DFT-PBE gives Sr6PdPt (Fm-3m) (wavelength: 633, thickness: 10) a color coordinate b* of 12, a C*ab of 15, a solar absorptivity of a planar surface of 46 %, a visible light transmission (VLT) at 10 nm film thickness of 56 %, a width of the photon-energy interval showing hyperbolic behaviour of 0.00 eV and a polarization-dependent reflectance difference (633 nm) of 0 points.
DFT (r2SCAN) gives ZrBeAs (P4/nmm) a theoretical bandgap energy of 0.00 eV.
DFT (r2SCAN) gives Li4Bi2Te (I4/mmm) a solar absorptivity of a planar surface of 42 %, a plasmonic figure of merit −ε′/ε″ at 633 nm of 1.07, a reflectance R at λ = 633 nm of 63 % and a visible light transmission (VLT) at 10 nm film thickness of 76 %.
DFT (r2SCAN) gives Ba2CuRhN2 (C2/c) a V/N of 22.6 Å³/atom.
Boltzmann equation in PET-MAD, on a structure that the potential relaxed and DFT didn't predicts that BaGeP2O8 (C2/m) (temperature: 300) has an orientationally averaged κph at T = 300 K from the BTE with MLIP force constants of 3.47 W/(m·K), a highest principal lattice thermal conductivity at 300 K from the Peierls–Boltzmann equation with a machine-learned force field of 4.82 W/(m·K), a Boltzmann-transport lattice thermal conductivity κl along the poorest-conducting direction at 300 K from a machine-learned force field of 2.43 W/(m·K), a lattice thermal conductivity anisotropy ratio κ_max/κ_min at 300 K (BTE, machine-learned potential) of 1.99, a mean lattice contribution to the thermal conductivity at 300 K with all elements monoisotopic (Boltzmann equation, machine-learnt potential) of 3.49 W/(m·K) and an average phonon linewidth-to-frequency ratio at 300 K from the Boltzmann transport equation with a machine-learned interatomic potential of 2.3 %.
DFT (r2SCAN) predicts that ScPdZn (P-62m) has an E_f of -0.71 eV/atom.
DFT (r2SCAN) gives KLaWH9 (P-6m2) a maximum zone-center phonon frequency without the nonanalytic correction of 1787 cm-1, a lowest optical phonon frequency of 71 cm-1 and a ν(H) for oscillation in unison with its own images of 1176 cm-1.
optB86b-vdW predicts that PbBi2Po4 (R-3m) has a density ρ of 9.52 g cm⁻³ and an E_hull (compound itself excluded from the hull) of -13 meV/atom.
r²SCAN+rVV10 gives CaTeBrF (P4/nmm) a V/N of 24.0 Å³/atom.
DFT (r2SCAN) predicts that sodium yttrium fluoride (NaYF4) (P3) has an ε∞ of 2.30.
r²SCAN, from the Fermi surface predicts that Ti3Ni16Ru4P6 (I4mm) has a ⟨ωp⟩ of 1.38 eV.
r²SCAN+rVV10 predicts that MnGe3Te4 (P3m1) has a maximum local magnetic moment of 4.41 μB, a saturation magnetisation μ_0M_s of 0.00 T and an energy of the lowest non-ferromagnetic order relative to the ferromagnetic state of -60 meV per magnetic atom.
DD-r²SCANH with spin-orbit coupling predicts that KNaMg2As2 (P4mm) has a theoretical bandgap energy of 2.17 eV.
When In2S3 (tetragonal defect spinel, I41/amd) is measured, the highest zone-centre phonon is 367 cm⁻¹ (Raman scattering). r²SCAN+rVV10 gives indium sulfide (In2S3) (Fddd) (remark: without LO-TO splitting) a top zone-centre optical mode of 312 cm-1.
r²SCAN+rVV10 gives K2LuF5 (Cmcm) a net spin moment of 0.00 μB/atom.
When Cu2CdGeS4 (orthorhombic wurtzite-like, Pmn21) is measured, the band gap is 2.05 eV (quoted from earlier experiment). hybrid DFT (HSE06) predicts that copper cadmium germanium sulfide (Cu2CdGeS4) (P-42c) has a theoretical smallest valence-to-conduction band separation at the same k-point of 1.65 eV.